{"compound": "Ca2YMoO6", "space_group": "P21/c", "method": "r2SCAN+U", "C46 [GPa]": -4.0}
{"compound": "PbSb2O6-type strontium metaantimonate", "space_group": "P-31m, no. 162", "experimental value": "band gap 5.0 eV (powder, optical)", "method": "HSE06", "theoretical minimum direct band gap [eV]": 5.06, "theoretical fundamental gap including spin–orbit effects [eV]": 4.83, "theoretical minimum vertical band gap in the presence of SOC [eV]": 5.06}